Computed values

formula & symmetry & case & theory & remark & result & experiment \\
\hline
WMoS$_2$Se$_2$ & P3m1, no. 156 & (0001) plane strained biaxially by -4.5%, remaining dimensions unchanged & DFT (LDA) & - & total energy per atom referenced to zero strain 72.13 meV per atom; mean in-plane stress (negative in compression) -15.67 GPa & - \\
AlBN$_2$ & P3m1, no. 156 & (0001)-plane biaxial strain: -4.5% & DFT (PBE) & - & calculated smallest direct gap 4.709 eV & - \\
NiAl$_7$ & I4/mmm, no. 139 & - & DFT (r2SCAN) & - & DOS near E$_F$ (about ±0.2 eV) 0.302 states/eV per atom & - \\
antimony(III) telluride & R$\bar{3}$m, no. 166 & uniaxially strained by +1.5% along [11$\bar{2}$0], zero transverse strain & PBE+D3(BJ) & - & total energy per atom referenced to zero strain 1.697 meV per atom; stress along the uniaxial loading direction (positive for tension) 1.165 GPa & - \\
lanthanum zirconate & Fd$\bar{3}$m, no. 227 & -0.5% uniaxial strain parallel to [111] & PET-OMat-S (machine-learned potential) & - & total energy per atom referenced to zero strain 0.249 meV per atom; stress along the uniaxial loading direction (positive for tension) -1.098 GPa & - \\
germanium(IV) nitride & I$\bar{4}$3d, no. 220 & at 6 gigapascals & DFT (PBEsol) & - & calculated smallest direct gap 2.231 eV & - \\
Mg4SnSiO8 & F-43m & - & DFT (PBE) & - & calculated smallest direct gap 3.248 eV & - \\
TiSiC$_2$ & P3m1, no. 156 & (0001) plane strained biaxially by +3%, remaining dimensions unchanged & hybrid DFT (HSE06) & - & calculated energy band gap 1.97 eV & - \\
Al$_3$As$_2$Sb & I$\bar{4}$m2, no. 119 & -0.75% uniaxial strain parallel to [001] & AM05 & doubtful & conduction-band effective mass 0.34 m₀ & - \\
RbLiTaNbO6 & R3m & - & HSE06@PBE & - & calculated smallest direct gap 4.253 eV & - \\
TiTa & Pm$\bar{3}$m, no. 221 & - & DFT (r2SCAN) & - & atomic volume 17.4 Å³/atom & - \\
Ga2AlSbAs2 & Cm & +1% biaxial strain in the (001) plane & DFT (r2SCAN) & - & largest Al–ligand distance in the first coordination shell 2.668 Å; strain perpendicular to the (001) plane -0.716 % & - \\
ScSi$_2$TaO$_8$ & I$\bar{4}$m2, no. 119 & (110) plane strained biaxially by +1.5%, remaining dimensions unchanged & rSCAN & - & orientationally averaged effective hole mass (harmonic average) 2.548 m₀ & - \\
Hf$_2$Ge & I4/mcm, no. 140 & (100)-plane biaxial strain: +3% & SCAN & - & DOS near E$_F$ (about ±0.2 eV) 0.429 states/eV per atom & - \\
TiTaRuCo & P4mm, no. 99 & (110) plane strained biaxially by +3%, remaining dimensions unchanged & DFT (PBE) & - & average nearest-neighbor distance 2.678 Å; min. Ta–1NN distance 2.695 Å; largest Ta–ligand distance in the first coordination shell 3.252 Å & - \\
Mo1 P4 Ta2 W1 & Pm & - & DFT (PBE) & - & calculated energy band gap 0.00 eV & - \\
LaYO3 & P-3m1 & -0.5% biaxial strain in the (10-10) plane & MACE-MPA-0 (machine-learned potential) & without LO-TO splitting & ω$_{max}$(Γ) 555 cm^-1 & - \\
ZrCrN$_2$ & P4/mmm, no. 123 & - & MACE-MPA-0 (machine-learned potential) & - & B$_0$ 218 GPa & - \\
Mn$_6$ZnGeC$_2$ & P4/mmm, no. 123 & - & PET-OMat-S (machine-learned potential) & - & elastic stiffness c44 54.60 GPa & - \\
Al2SeS & P-6m2 & -2.4% biaxial strain in the (0001) plane & HSE06@PBE & - & calculated energy band gap 2.15 eV & - \\
Tl$_2$OsCl$_3$Br$_3$ & Fmm2, no. 42 & - & DFT (PBE) & - & DOS near E$_F$ (about ±0.2 eV) 0.492 states/eV per atom; electron spin polarization in an energy window around E$_F$ -98.85 %; maximum local spin moment 1.064 Bohr magnetons & - \\
Ni3Cd3Te4 & Pm & -1.6% biaxial strain in the (010) plane & DFT (PBEsol) & - & DOS near E$_F$ (about ±0.2 eV) 0.482 states/eV per atom; total energy per atom referenced to zero strain 2.900 meV per atom; mean in-plane stress (negative in compression) -1.338 GPa & - \\
Hf2SSe2Te & P3m1 & P3m1 order with 30% unlike pairs & PBE+D3(BJ) & - & atomic volume 24.6 Å³/atom & - \\
LuGa3 & Pm-3m & - & PET-OMat-S (machine-learned potential) & without LO-TO splitting & ω$_{max}$(Γ) 169 cm^-1 & - \\
Pb$_4$Sn$_2$P$_2$O$_{13}$ & Imm2, no. 44 & - & DFT (PBEsol) & - & lattice parameter a 7.184 Å; unit cell dimension b 7.198 Å; lattice constant c 10.06 Å; crystallographic density D$_x$ 8.534 g/cm³; average nearest-neighbor distance 1.918 Å & - \\
HfZrCuP & P2$_1$/m, no. 11 & - & PW91 & - & atomic volume 17.0 Å³/atom & - \\
Ga$_2$AlPAs$_2$ & Imm2, no. 44 & (001)-plane biaxial strain: +1% & DFT (PBE) & - & calculated energy band gap 1.01 eV & - \\
TiPt$_2$CoSi$_4$ & Pm, no. 6 & -0.75% uniaxial strain parallel to [010] & DFT (PBE) & - & DOS near E$_F$ (about ±0.2 eV) 0.409 states/eV per atom; total energy per atom referenced to zero strain 0.418 meV per atom; stress along the uniaxial loading direction (positive for tension) -0.889 GPa & - \\
Pb$_2$ZrGeO$_6$ & Amm2, no. 38 & - & DFT (PBE) & - & calculated smallest direct gap 2.549 eV & - \\
SnCaHf$_2$O$_6$ & Amm2, no. 38 & - & DFT (LDA) & - & conduction-band effective mass 0.86 m₀ & - \\
TaNbC2 & P-6m2 & -1.6% biaxial strain in the (0001) plane & r²SCAN+SOC & - & DOS near E$_F$ (about ±0.2 eV) 0.755 states/eV per atom; mean Fermi speed 3.549 10⁵ m/s; total energy per atom referenced to zero strain 12.32 meV per atom; mean in-plane stress (negative in compression) -10.86 GPa & - \\
Pb2SSe & R-3m & - & B3LYP & - & calculated energy band gap 1.47 eV & PbS0.5Se0.5 (alloy, Fm-3m): band gap = 0.33 eV (300 K) \\